First-principles data

At the HSE06 level, Cr<sub>6</sub>AlP (Pm-3) shows a theoretical band gap of 0.00 eV.
According to PBEsol, Zr4RuAlC2 (P-6m2) (at 12 GPa) has a theoretical band gap of 0.00 eV.
According to rev-vdW-DF2, NbWPt<sub>2</sub>Te<sub>8</sub> (Pmm2) has a theoretical band gap of 0.00 eV.
According to BEEF-vdW, Fe2Pt (P-3m1) (at 20 GPa) has a theoretical band gap of 0.00 eV.
According to HSE06+D3, Sc<sub>2</sub>BiSbSe<sub>6</sub> (Cm) (+3% shear deformation between [001] and [010]) (remark: doubtful: the k-points may have missed a band edge, or a crossing of bands) has a theoretical band gap of 1.45 eV.
According to AM05, Cu<sub>3</sub>Ag<sub>6</sub>In<sub>2</sub> (C2/m) (at the lattice parameters of Au<sub>3</sub>Ag<sub>6</sub>In<sub>2</sub>) has a theoretical band gap of 0.00 eV.
At the HSE06 level, potassium niobium oxide (Pm-3m) (uniaxially strained by +2% along [001]) shows a theoretical band gap of 2.78 eV.
According to DD-r2SCANH, AlGaO<sub>3</sub> (C2/c) (+1.6% biaxial strain in (001), no Poisson relaxation) has a theoretical band gap of 6.03 eV. In experiments on AlGaO3 (alloy, R-3c), the band gap is 6.45 eV (film, XPS energy-loss onset).